Computed values

We ran DFT (PBE) on trigonal Be₃HgS₃Se (P3m1) and found that its K_0 is 72 GPa.
When orthorhombic NbO₈Zr₃ (Pmm2) is calculated with SevenNet-l3i5 (machine-learned potential), the K_0 is 153 GPa.
When orthorhombic Co₅Ru₃ (Pmm2) is calculated with MACE-MPA-0 (machine-learned potential), the K_0 is 229 GPa.
We ran DFT (PBEsol) on cubic CaCuH₃ (Pm-3m) and found that its K_0 is 83 GPa.
When cubic Cd₃In (Pm-3m) is calculated with DFT (PBE), the K_0 is 38 GPa.
When cubic ordered Cd₀.₂₅Hg₀.₇₅Te (P-43m) is calculated with DFT-LDA, the K_0 is 51 GPa.
We ran DFT (PBEsol) on Mg5ZnSe6 (P4/mmm) and found that its K_0 is 67 GPa.
We ran DFT (PBEsol) on rock-salt SbSc and found that its K_0 is 73 GPa. In experiments on SbSc (Fm-3m), the bulk modulus is 58 GPa (powder, synchrotron X-ray diffraction under pressure).
When tetragonal AlO₄Ta (I4₁/amd) is calculated with MACE-MPA-0 (machine-learned potential), the K_0 is 236 GPa.
When C15 Al₂Sc (Fd-3m) is calculated with PET-OMat-S (machine-learned potential), the K_0 is 88 GPa.
We ran MACE-MPA-0 (machine-learned potential) on monoclinic ordered Ga₀.₅Al₀.₅As₀.₇₅Sb₀.₂₅ (Pm) and found that its K_0 is 64 GPa.
We ran PET-MAD-S 1.6 (machine-learned potential) on hexagonal ordered Ge₀.₅Si₀.₅C (P6₃mc) and found that its K_0 is 197 GPa.
When cubic Co₄ScZr (F-43m) is calculated with SevenNet-0 (machine-learned potential), the K_0 is 147 GPa.
When TiC (Fm-3m) (on the lattice of VC) is calculated with MACE-MPA-0 (machine-learned potential), the K_0 is 425 GPa. Measurements on unstrained TiC (NaCl structure, Fm-3m) find a bulk modulus of 242 GPa (from elastic constants).
We ran PET-OMAD-S (machine-learned potential) on InSc4AlSb6 (Cm) and found that its K_0 is 45 GPa.
When KTaO3 (Pm-3m) is calculated with DFT (PBEsol), the K_0 is 204 GPa. Experimentally, it has a bulk modulus of 230 GPa.